Calculated properties

According to r2SCAN, In1 N4 Sc2 Y1 (#139) has an energy of formation of -1.52 eV per atom.
At the r2SCAN level, Cu4 Ge1 Mn2 S8 Si1 (#6) shows a volume of 18.7 Å³ per atom.
According to PBE+D3(BJ), the (11-20) surface of Mg3ZnS4 (P-6m2) (10.6 Å film) (remark: doubtful: it includes the strain energy of another functional's geometry) has a surface energy of 0.74 J/m².
At the mBJ level, neutral interstitial H (H(i)) in Ge1 Hf1 O8 Si1 Sn1 (#119) (24-site supercell) shows a theoretical widest gap near the Fermi level of 3.666 eV and a theoretical gap between filled and empty levels of 0.000 eV.
According to PBEsol+D3(BJ), As3 N1 Si3(0001) surface (#176) (t_film = 9.6 Å) (remark: doubtful: it includes the strain energy of another functional's geometry) has a surface energy of 0.30 J/m².
According to vdW-DF-C09, PtNi2 (Immm) has a net moment of 0.55 μB per atom.
According to PBEsol, TiMoC (I-4m2) has a density of states within about 0.4 eV of the Fermi level of 0.609 states/eV per atom.
According to HSE06@PBE, the (001) surface of rock-salt MgSe (Fm-3m) (16.3 Å film) has a theoretical smallest direct gap of 3.014 eV. As measured, bulk MgSe (zinc blende, F-43m) has a band gap of 4.05 eV (300 K).
According to r2SCAN, Cl2 Cs2 F4 Si1 (#139) has a volume of 22.5 Å³ per atom.
At the PET-MAD-S 1.6 (machine-learned potential) level, Ga substituting for Si (next to 2 As and 2 P) in Be2Si2As3P (Pm) (1 in 8) shows a substitution energy of -0.49 eV.
At the PBE level, B1 Ga1 P2 (#26) (remark: doubtful: the gap is so narrow that the bands may be inverted) shows a mean electron mass of 0.33 electron masses.
At the PBE level, a P-for-B substitution (P(B)) in B27-titanium monoboride (on 1 of 16 sublattice sites) shows a density of states within about 0.4 eV of the Fermi level of 0.515 states/eV per atom.
At the r2SCAN level, Ba1 Mn2 P2(101) surface (#139) (t_film = 7.2 Å) (remark: doubtful) shows a work function of 3.80 eV.
At the r2SCAN+D3(BJ) level, Al5 Ga3 S2 Se3 Te3 (#6) shows a mean distance from Ga to its 4 nearest neighbours of 2.535 Å and a mean distance from Al to its 4 nearest neighbours of 2.480 Å.
At the PBEsol level, Co3 Pd2(001) surface (#12) (t_film = 12.3 Å) shows a surface energy of 2.30 J/m².
According to MACE-MPA-0+D3(BJ) (machine-learned potential), a 2D form of Bi1 Sb3 Se2 Te4 (#6) (1-layer slab) has an energy of formation of -0.16 eV per atom.
At the PBE level, Ag1 Al1(11-20) surface (#187) (t_film = 6.0 Å) shows a surface energy of 0.80 J/m².
At the r2SCAN level, La1 Ni2 P2(100) surface (#139) (t_film = 4.0 Å) shows a density of states within about 0.2 eV of the Fermi level of 0.550 states/eV per atom.
According to HSEsol, the (11-20) surface of SnSi5 (P3m1) (4.0 Å film, hydrogen-capped) has a theoretical smallest direct gap of 2.732 eV.
At the PBE+D3(BJ) level, 1T-NbSe2 (P-3m1) shows a volume of 20.7 Å³ per atom. When NbSe2 (P-6m2) is measured, the volume is 21.56 Å³/atom (diffraction).
According to SevenNet-0 (machine-learned potential), a (001)-oriented surface of yttrium chromate(V) (#88) (t_film = 5.6 Å) has a surface energy of 0.51 J/m².
At the LDA level, a 2D form of Ge2 Sb4 Se1 Te7 (#8) (1-layer slab) (remark: doubtful) shows an ionization potential of 4.77 eV.
At the PBEsol level, Ag7 Au2 In1 Sn2 (#38) shows a mean distance from In to its 12 nearest neighbours of 3.008 Å.
At the PBE+D3(BJ) level, a 2D form of S2 Se4 Sn3 (#8) (2-layer) (remark: doubtful) shows an ionization potential of 5.84 eV.